{"formula": "PtCuAl2", "sg": "P4/mmm, no. 123", "xc": "PBEsol", "crystal density [g/cm³]": 9.485, "mean nearest-neighbour distance [Å]": 2.620, "cell parameter a [Å]": 4.079, "length of lattice vector c [Å]": 3.289, "average distance from the Pt site to its 8 nearest neighbors [Å]": 2.620}
{"formula": "Ca2HgSb", "sg": "Fm-3m", "xc": "PBEsol", "cell parameter a [Å]": 7.553, "crystal density [g/cm³]": 6.204, "mean nearest-neighbour distance [Å]": 3.271, "min. Ca–1NN distance [Å]": 3.271, "longest Ca–neighbour distance in the first coordination sphere [Å]": 3.271}
{"formula": "Ti3W3Al2C4", "sg": "P3m1, no. 156", "xc": "PBEsol", "atomic volume [Å3/atom]": 12.0}
{"formula": "Ge2SiN4", "sg": "Pm, no. 6", "case": "+1% equibiaxial strain in (001)", "xc": "HSE06@PBE", "theoretical energy gap [eV]": 4.27}
{"formula": "SnSi5Ge6", "sg": "C2, no. 5", "xc": "r2SCAN", "lowest zone-center optical phonon frequency (negative if imaginary) [cm⁻¹]": 81.82}
{"formula": "YGa2AlN4", "sg": "Pm, no. 6", "case": "-0.8% equibiaxial strain in (001)", "xc": "LDA", "cell parameter a [Å]": 5.171, "b-axis lattice constant [Å]": 3.251, "length of lattice vector c [Å]": 5.804, "crystal density [g/cm³]": 5.298, "mean nearest-neighbour distance [Å]": 1.923, "min. Y–1NN distance [Å]": 2.115}
{"formula": "Ti2Ga3", "sg": "P4/m, no. 83", "xc": "PBE", "atomic volume [Å3/atom]": 15.9, "measured": "volume = 15.84 Å³/atom (diffraction)"}
{"formula": "Ti3MoRuCo", "sg": "P4mm, no. 99", "case": "-1% equibiaxial strain in (001)", "xc": "PBE", "cell parameter a [Å]": 3.047, "length of lattice vector c [Å]": 9.293, "crystal density [g/cm³]": 7.690, "mean nearest-neighbour distance [Å]": 2.637, "min. Mo–1NN distance [Å]": 2.676, "longest Mo–neighbour distance in the first coordination sphere [Å]": 2.699}
{"formula": "CaZnC2O6", "sg": "R-3, no. 148", "xc": "mBJ", "conduction-band effective mass [mₑ]": 1.58}
{"formula": "GaAl2P2Sb", "sg": "Imm2", "xc": "vdW-DF", "remark": "without LO-TO splitting", "highest Γ-point phonon frequency [cm⁻¹]": 392}
{"formula": "B4 magnesia", "case": "+1.5% equibiaxial strain in (11-20)", "xc": "rigid-ion Morse (force field)", "E_strain [meV atom⁻¹]": 1.945, "mean in-plane stress σ∥ (positive = tensile) [GPa]": 1.816}
{"formula": "BaSrTe2O6", "sg": "Pm, no. 6", "case": "+1% equibiaxial strain in (001)", "xc": "PBE", "theoretical min. direct gap [eV]": 2.263}
{"formula": "CdTe (cadmium telluride)", "case": "uniaxial [001] strain of +3.6%, laterally clamped", "xc": "PBE+D3(BJ)", "remark": "without LO-TO splitting", "highest Γ-point phonon frequency [cm⁻¹]": 146, "measured": "unstrained CdTe (F-43m): highest zone-centre phonon = 141 cm⁻¹ (Raman scattering)"}
{"formula": "Sn2ScTaO6", "sg": "Fm-3m, no. 225", "case": "under 5 GPa pressure", "xc": "LAK", "theoretical energy gap [eV]": 2.45}
{"formula": "murdochite-type Ni6MnO8", "sg": "Fm-3m, no. 225", "case": "[110] axis strained uniaxially by -1%", "xc": "MACE-MPA-0 (machine-learned potential)", "remark": "not the ground state", "atomic volume [Å3/atom]": 10.1, "measured": "unstrained Ni6MnO8 (Fm-3m): volume = 9.60 Å³/atom (diffraction)"}
{"formula": "cuprous bromide-IV", "case": "+2.25% equibiaxial strain in (001)", "xc": "PBE+D3(BJ)", "remark": "doubtful: the cell may not be fully relaxed", "length of lattice vector c [Å]": 5.571, "crystal density [g/cm³]": 5.676, "mean nearest-neighbour distance [Å]": 2.507, "min. Cu–1NN distance [Å]": 2.507, "out-of-plane strain ε⊥ for the (001) orientation [%]": -2.951, "measured": "unstrained CuBr (γ, F-43m): density = 5.26 g/cm³ (X-ray density)"}
{"formula": "HfVRe", "sg": "Imma, no. 74", "case": "[100] axis strained uniaxially by +2%", "xc": "optB88-vdW", "electronic density of states near the Fermi level (within about 0.2 eV) [states/eV per atom]": 0.534}
{"formula": "CuSnO2", "sg": "P4mm, no. 99", "case": "-1.2% equibiaxial strain in (001)", "xc": "rev-vdW-DF2", "mean Fermi velocity ⟨vF⟩ [10⁵ m/s]": 5.026, "E_strain [meV atom⁻¹]": 2.956, "mean in-plane stress σ∥ (positive = tensile) [GPa]": -2.550}
{"formula": "Ca2PH", "sg": "P-6m2", "case": "at 6 GPa", "xc": "PET-MAD-S 1.6 (machine-learned potential)", "atomic volume [Å3/atom]": 23.6}
{"formula": "Na2PO8Cl", "sg": "P3, no. 143", "xc": "PBEsol", "length of lattice vector c [Å]": 10.30, "crystal density [g/cm³]": 1.288, "mean nearest-neighbour distance [Å]": 1.616, "min. Cl–1NN distance [Å]": 1.454, "longest Cl–neighbour distance in the first coordination sphere [Å]": 1.455}
{"formula": "MnFe2CoB2", "sg": "Cm", "xc": "PBEsol", "atomic volume [Å3/atom]": 8.5}
{"formula": "Ca2ZrRuO6", "sg": "P4/mmm, no. 123", "xc": "PBEsol", "remark": "not the ground state", "E_f [eV/atom]": -2.49}
{"formula": "BeTe", "sg": "F-43m", "xc": "PBEsol", "crystal density [g/cm³]": 5.147, "mean nearest-neighbour distance [Å]": 2.428, "cell parameter a [Å]": 5.607, "shortest interatomic distance involving Be [Å]": 2.428, "measured": "density = 5.09 g/cm³, a = 5.59 Å (zincblende)"}
{"formula": "CuNiF4", "sg": "Cmmm, no. 65", "xc": "PBE", "remark": "doubtful", "theoretical energy gap [eV]": 0.00}